HSE06 predicts that bixbyite indium oxide [#206] ((111) in-plane biaxial strain of +3%, no out-of-plane cell relaxation) has a calculated band gap of 2.23 eV. As measured, unstrained In2O3 (bixbyite, Ia-3) has a band gap of 2.9 eV (direct). HSE06 gives chalcopyrite CdSnAs2 [I-42d] a calculated band gap of 0.28 eV. When it is measured, the band gap is 0.26 eV. HSE06 predicts that KLaSn2O6 [Imm2] has a calculated band gap of 3.40 eV. LDA predicts that Si3Te4 [#166] (with the lattice vectors of Ge3Te4) has a calculated band gap of 0.00 eV. r²SCANh gives ordered In0.25Al0.75N [#6] (with the lattice vectors of GaAl3N4) a calculated band gap of 3.78 eV. LDA gives YbRu2Si2 [#139] a calculated band gap of 0.00 eV. r2SCAN gives Rb2NaLiBr4 [#99] a calculated band gap of 4.34 eV. r2SCAN gives Ag2CdSnS4 [#6] a calculated band gap of 0.00 eV. r2SCAN predicts that indium suboxide [#186] has a calculated band gap of 0.00 eV. r2SCAN predicts that cobalt digermanide [#64] (+5.4% shear deformation between [001] and [100]) has a calculated band gap of 0.00 eV. When unstrained CoGe2 (phase not stated) is measured, the band gap is 0 eV (metallic, no gap). r2SCAN predicts that In3Al2N3As2 [R3m] (at 1.5 GPa) has a calculated band gap of 0.00 eV. r2SCAN gives SnTa2S4Se2 [C2/m] a calculated band gap of 0.00 eV. HISS+SOC predicts that Sn4S6TeSe [#6] (remark: doubtful) has a calculated band gap of 0.47 eV. HSE06 gives PbCd4Te2Se3 [#8] a calculated band gap of 1.95 eV. WC predicts that Ca2Mg2AsS2Cl [#44] has a calculated band gap of 1.78 eV. HSE06 gives ordered Mg0.5Cd0.5Te [#115] (pressurized to 1.5 GPa) a calculated band gap of 2.44 eV.